Calculated properties

Compound & Symmetry & System & Theory & Remark & Result & observed \\
\hline
monoclinic Ru₂NiPtGeSi₃ & Pm, #6 & 1/1 superlattice & WC & - & theoretical energy band gap 0.00 eV & - \\
Mo4NiPtAg2 & Pmm2 & 1 + 1 superlattice & TPSS & - & electronic density of states near the Fermi level (within about 0.4 eV) 0.743 states/eV per atom & - \\
PtSSe & - & 2D slab, bilayer, 180° twist, Se on top of Se & PBE+D3(BJ) & doubtful & conduction band minimum below the vacuum level 5.15 eV & - \\
L10 NiPd & P4/mmm & 1 + 1 superlattice & PBE & - & electronic density of states near the Fermi level (within about 0.4 eV) 1.473 states/eV per atom; spin polarisation near the Fermi level -57.99 %; maximum spin magnetic moment on a single atom 0.795 μ_B & - \\
gallium(II) sulfide & - & 2D slab, parallel bilayer, S-on-Ga stacking & PBE+D3(BJ) & - & unit-cell parameter a 3.606 Å; average nearest-neighbor distance ⟨dNN⟩ 2.356 Å; separation of the outermost nuclei along the surface normal 12.39 Å; vertical separation of the two layer centers 7.727 Å & - \\
monoclinic Ge₄S₂TeSe & Pm, #6 & 3/3 superlattice & PBEsol & - & density ρ 5.392 g/cc; average nearest-neighbor distance ⟨dNN⟩ 2.587 Å; unit-cell parameter a 6.709 Å; b-axis length 3.907 Å; lattice constant c 19.79 Å; lattice angle β of the conventional cell 90.52 deg & - \\
PtPdTe4 & P2/m & - & PBEsol & - & density ρ 9.330 g/cc; average nearest-neighbor distance ⟨dNN⟩ 2.688 Å; unit-cell parameter a 5.109 Å; b-axis length 4.042 Å; lattice constant c 6.999 Å; lattice angle β of the conventional cell 90.22 deg & - \\
tetragonal ordered Al₀.₅Ga₀.₅P & P-4m2, #115 & 4/4 superlattice & GLLB-SC & - & hole effective mass mh* harmonically averaged over directions 0.357 mₑ & - \\
monoclinic Pd₄SnPbGe₂ & Pm, #6 & 1/1 superlattice & LDA & - & formation energy per atom -0.46 eV per atom & - \\
trigonal NbWMo₂C₂Si₂ & P3m1, #156 & 1/1 superlattice & LDA & - & electronic density of states near the Fermi level (within about 0.4 eV) 0.536 states/eV per atom & - \\
Bi2Te3 & - & sheet, two layers, parallel, Te over Bi & PBE+D3(BJ) & - & IP 5.01 eV & - \\
kesterite-type copper zinc tin sulfide & - & - & PW91 & - & average volume per atom 20.5 A^3/atom & volume = 20.02 Å³/atom (293 K, diffraction) \\
orthorhombic HfGeSi & F222, #22 & - & PBE & - & formation energy per atom -0.46 eV per atom & - \\
GeSi3 & P3m1 & - & PBE & - & hole effective mass mh* harmonically averaged over directions 0.194 mₑ & - \\
monoclinic CuNiInSb & Pm, #6 & 1/1 superlattice & SevenNet-0 (machine-learned potential) & - & average volume per atom 17.6 A^3/atom & - \\
BaSrHfSnO6 & F-43m & 1 + 1 superlattice & PBE & - & average volume per atom 14.3 A^3/atom & - \\
trigonal Zn₄TeSSe₂ & P3m1, #156 & 1/1 superlattice & LDA & - & me* 0.11 mₑ & - \\
tetragonal Ga₄AsPSb₂ & P-4m2, #115 & 1/1 superlattice & PBEsol & - & theoretical energy band gap 0.00 eV & - \\
orthorhombic MgZnHgTe₃ & Imm2, #44 & - & PET-OMAD-S (machine-learned potential) & - & θD from the mean sound velocity 162.3 K & - \\
WS2 & - & sheet & PET-OMat-S+D3(BJ) (machine-learned potential) & - & formation energy per atom -0.86 eV per atom & - \\
tin(IV) sulfide & - & 2D slab, bilayer, parallel stacking, S over S & PBE+D3(BJ) & - & unit-cell parameter a 3.662 Å; average nearest-neighbor distance ⟨dNN⟩ 2.583 Å; separation of the outermost nuclei along the surface normal 9.563 Å; vertical separation of the two layer centers 6.593 Å & - \\
tetragonal SiC₃ & P-4m2, #115 & - & PET-MAD-S 1.6 (machine-learned potential) & - & average volume per atom 8.0 A^3/atom & - \\
orthorhombic NbVO₄ & Pmn2₁, #31 & 2/2 superlattice & PBEsol & - & formation energy per atom -2.60 eV per atom & - \\
cubic Mn₂RhCo & Fm-3m, #225 & - & PBEsol & - & formation energy per atom 0.00 eV per atom & - \\